First-principles data

At the r²SCAN level, Ti3WCN2 (space group Imm2) shows a reflectance at 589 nm of 53.11 %, a refractive index at 589 nm of 2.966, an extinction coefficient at 589 nm of 3.094, a refractive index at 193 nm of 1.838 and an extinction coefficient at 193 nm of 1.980. According to r²SCAN, Ba2MnN3 (space group P-1) (using the Ca2MnN3 cell parameters) has a computed band gap of 0.00 eV. At the HSE06+BSE level, Mg3MoN4 (space group Pmn2_1) (+1.5% equibiaxial strain in (010), other strain components zero) shows a binding energy of the lowest direct exciton of 0.859 eV, an energy of the lowest bright exciton of 3.733 eV and a refractive index at 589 nm with excitons of 2.432. At the HSE06 level, La4SnPTe2 (space group P2/m) shows a computed band gap of 0.00 eV. At the r²SCAN level, PbSnZnSe3 (space group Imm2) shows a volume of 25.5 Å³ per atom. At the GGA-PBEsol level, SrPb4Se4S (space group Immm) (-1% (100) biaxial strain) shows an energy relative to the unstrained cell of 1.870 meV/atom and a mean in-plane stress, positive in tension of -1.037 GPa. At the r2SCAN+rVV10 level, tungsten diselenide (space group Pmn2_1) (at 8 GPa) shows a density of states within about 0.4 eV of the Fermi level of 0.249 states/eV per atom and an enthalpy relative to the P-6m2 structure of 13.60 meV/atom. At the sX-LDA level, metacinnabar (mercury sulfide) shows a computed band gap of 0.21 eV. In the lab, HgS (F-43m) shows an optical gap of 0.54 eV (film, absorption edge from transmission and reflection). At the BLYP level, MoTlOF2 (space group Imma) (C2/m atomic arrangement) (remark: doubtful: it includes the strain energy of another functional's geometry) shows a formation energy of -1.83 eV per atom. According to r²SCAN, Mg2La3Sn (space group Cmmm) (ε_[010] = -1.2%, uniaxial) has a longest distance from La to its first shell of neighbours of 3.907 Å and a mean transverse strain of 0.313 %. At the HSE06 level, Na2SnBrI3 (space group I4mm) (at 3 GPa) shows an electron effective mass of 0.09 electron masses. According to r²SCAN, CdCu4S5 (space group I-4) has a density of 4.697 g/cm³, a mean distance to the nearest neighbour of 2.265 Å, a lattice constant a of 8.358 Å, a lattice constant c of 5.333 Å and a mean distance from the Cd site to its 4 nearest neighbours of 2.529 Å. According to GGA-PBEsol, IrSnTe (space group P2_1/c) has an onset of strong absorption (10 per μm) of 1.144 eV, a reflectance at 589 nm of 49.60 %, a refractive index at 589 nm of 4.998, an extinction coefficient at 589 nm of 1.922, a refractive index at 193 nm of 1.363 and an extinction coefficient at 193 nm of 2.516. According to GGA-PBEsol, Y2ZnPtO6 (space group C2/m) (remark: doubtful) has an electron effective mass of 1.59 electron masses. According to PET-OMAD-S (machine-learned potential), KTlPb2Br6 (space group R3) has a shear modulus (Hill average) of 5.17 GPa, a Young's modulus (Hill average) of 14.24 GPa, an elastic constant C11 of 30.03 GPa, an elastic constant C12 of 18.81 GPa, an elastic constant C13 of 17.04 GPa and an elastic constant C33 of 18.23 GPa. According to rVV10, carbonyl sulfide (space group R3m) has a bulk modulus of 9 GPa.